Calculations on a sheet of Ge2SbScSe5 (-1% biaxial strain in its plane) with DFT (PBEsol) (remark: doubtful) yield a conduction band minimum below the vacuum level of 3.98 eV.

Calculations on Co2Cu2InTl [P-6m2] with AM05 (remark: doubtful: it includes the strain energy of another functional's geometry) yield a formation energy per atom of 0.34 eV/atom.

With DFT (r2SCAN), we obtain for Y4Te2Se [R-3m] a near-Fermi-level density of states (DOS, window half-width ≈ 0.2 eV) of 0.842 states/eV per atom.

With DFT (r2SCAN), we obtain for InPS4 [I-4] (-1.5% biaxial strain in the (100) plane) a strain energy Es of 1.751 meV/atom and a mean in-plane stress (negative in compression) of -0.757 GPa.

With DFT (r2SCAN), we obtain for chalcopyrite silver gallium telluride a single-crystal elastic constant C33 of 58.82 GPa, a single-crystal elastic constant C44 of 24.74 GPa, a νH of 0.328, a polycrystalline P-wave velocity of 3.472 km/s, an isotropic aggregate VS of 1.758 km/s and a Debye temperature ΘD from the average sound velocity of 187.5 K. As measured, it has a longitudinal speed of sound of 2.99 km/s and a Debye temperature of 212 K (chalcopyrite).

With SevenNet-0 (machine-learned potential), we obtain for NbTaMo2 [Fm-3m] (-3% biaxial strain in the (001) plane) a strain energy Es of 19.94 meV/atom and a mean in-plane stress (negative in compression) of -6.123 GPa.

Calculations on Mn2CoAgSb2 [R3m] (-3% uniaxial strain along [11-20], other dimensions held) with DFT (PBE) yield a mean distance to the closest neighbouring atom of 2.513 Å, a distance from silver to the closest atom in its first coordination shell of 2.674 Å and a first-shell Ag bond distance (max.) of 2.845 Å.

With PET-OMAD-S (machine-learned potential), we obtain for GaAl3O6 [R3] (-1% uniaxial strain along [11-20]) a V/N of 8.8 Å^3/atom.

Calculations on cobalt (Co) [Fd-3m] with DFT (LDA) yield a near-Fermi-level density of states (DOS, window half-width ≈ 0.2 eV) of 1.560 states/eV per atom, a near-EF spin polarization of -58.82 % and a largest local spin magnetic moment μ_spin of 1.649 Bohr magnetons. In experiments on Co (phase not stated), the ordered moment is 1.71 μB (for Co, net of 3d and 4s parts, neutron diffraction).

With hybrid DFT (HSE06), we obtain for ZnCdHfGeO6 [R3] (+1.5% biaxial strain in the (0001) plane) a calculated lowest direct band-gap energy E_dir of 3.871 eV.

Calculations on LaCuSi [P63/mmc] with WC (remark: doubtful) yield a near-Fermi-level density of states (DOS, window half-width ≈ 0.2 eV) of 0.437 states/eV per atom.

Calculations on Nb2CN [R-3m] (+1.6% uniaxial strain along [0001]) with DFT (PBE) yield a near-Fermi-level density of states (DOS, window half-width ≈ 0.2 eV) of 0.316 states/eV per atom, a mean carrier speed at the Fermi energy of 7.201 10⁵ m/s, a strain energy Es of 3.539 meV/atom and a uniaxial stress σ (positive in tension) of 6.258 GPa.